Computed values

* AlZn3Ag2 (R-3m): r2SCAN+D3(BJ) average volume per atom 15.1 Å^3/atom
* PdAu2In (I-4m2): PET-OMAD-S (machine-learned potential) average volume per atom 17.0 Å^3/atom
* ordered Zr0.25Ti0.75Si (Cm), [100] axis strained uniaxially by -2%: PBEsol average volume per atom 15.1 Å^3/atom
* ordered HfS1.5Se0.5 (Pm), biaxial ε∥ = -1.5%, (100) plane: HSE06+D3 average volume per atom 22.9 Å^3/atom
* Ga4BP4Sb (R3m), 3 GPa: optPBE-vdW average volume per atom 20.1 Å^3/atom
* TaNbAg3 (Cmcm): HSE12s average volume per atom 17.5 Å^3/atom
* purple plague (AuAl2) (Fm-3m): SCAN average volume per atom 17.8 Å^3/atom [lab value: volume = 18.00 Å³/atom (diffraction)]
* RbCsGeF4Br2 (I-4m2): HSE06 average volume per atom 27.9 Å^3/atom
* ZnIn2Zr (I4/mmm): r²SCAN average volume per atom 20.6 Å^3/atom
* gallium nitride: PET-MAD-S 1.6 (machine-learned potential) average volume per atom 11.4 Å^3/atom [lab value: volume = 11.52 Å³/atom (diffraction)]
* ZrHf2Se6 (Cm): PET-MAD-S 1.6 (machine-learned potential) average volume per atom 25.6 Å^3/atom
* ZrAg3NaSe4 (P-43m), biaxial ε∥ = -1%, (111) plane: r²SCAN average volume per atom 27.8 Å^3/atom
* ZrGa2Al3 (P-4m2): r²SCAN average volume per atom 18.0 Å^3/atom
* SnMgLi2Te4 (P2/m): HISS average volume per atom 26.5 Å^3/atom
* AgCuFr2SO3 (Cm): HISS average volume per atom 27.8 Å^3/atom
* Ruddlesden-Popper Ba2SnO4 (I4/mmm): HSE06 average volume per atom 16.3 Å^3/atom [lab value: volume = 16.17 Å³/atom (diffraction)]